{"formula": "CdZnSSe", "sg": "Pmm2", "case": "+1.2% biaxial strain in the (001) plane", "experimental value": "Cd0.5Zn0.5S0.5Se0.5 (wurtzite, P63mc): band gap 2.43 eV (film, 300 K, optical transmission)", "xc": "PBE0", "calculated bandgap energy [eV]": 2.67}
{"formula": "LaZr5Al4", "sg": "P4/mmm, #123", "xc": "r2SCAN", "calculated bandgap energy [eV]": 0.00}
{"formula": "Cu3AsS4", "sg": "P-43m, #215", "case": "at 0.5 GPa", "experimental value": "Cu3AsS4 (Pmn21) at ambient pressure: band gap 1.36 eV", "xc": "LDA", "calculated bandgap energy [eV]": 0.00}
{"formula": "PtSi2", "sg": "Pnnm, #58", "xc": "HSE06", "calculated bandgap energy [eV]": 0.00}
{"formula": "GeSi7", "sg": "P-43m", "case": "+2.4% uniaxial strain along [111]", "xc": "GFN1-xTB (tight binding)", "calculated bandgap energy [eV]": 0.19}
{"formula": "Sr3SeTe2", "sg": "Immm", "xc": "optPBE-vdW", "calculated bandgap energy [eV]": 1.87}
{"formula": "Mn8SeTe7", "sg": "P3m1", "xc": "HSE06", "remark": "not the ground state", "calculated bandgap energy [eV]": 1.52}
{"formula": "VCo2Al", "sg": "Fm-3m", "xc": "PBEsol", "calculated bandgap energy [eV]": 0.00}
{"formula": "TiFeB2", "sg": "Amm2, #38", "xc": "PBEsol", "calculated bandgap energy [eV]": 0.00}
{"formula": "Co3Rh", "sg": "Pm-3m", "xc": "r2SCAN", "calculated bandgap energy [eV]": 0.00}
{"formula": "NbZr3N4", "sg": "Pmmm", "case": "on the lattice of HfZr3N4", "xc": "r2SCAN", "calculated bandgap energy [eV]": 0.00}
{"formula": "LuCuOS", "sg": "P4/nmm, #129", "case": "at 5 GPa", "xc": "r2SCAN", "calculated bandgap energy [eV]": 1.97}
{"formula": "SrAuSn2Si", "sg": "I4mm", "xc": "HSE06", "calculated bandgap energy [eV]": 0.00}
{"formula": "RuIr", "sg": "P4/nmm, #129", "xc": "PBEsol+SOC", "calculated bandgap energy [eV]": 0.00}
{"formula": "MgSc2HfN4", "sg": "P2/m, #10", "case": "+3% uniaxial strain along [100], other dimensions held", "xc": "HSE06", "calculated bandgap energy [eV]": 0.70}
{"formula": "Rb2PdSe2", "sg": "Immm, #71", "xc": "DSH+SOC", "calculated bandgap energy [eV]": 2.35}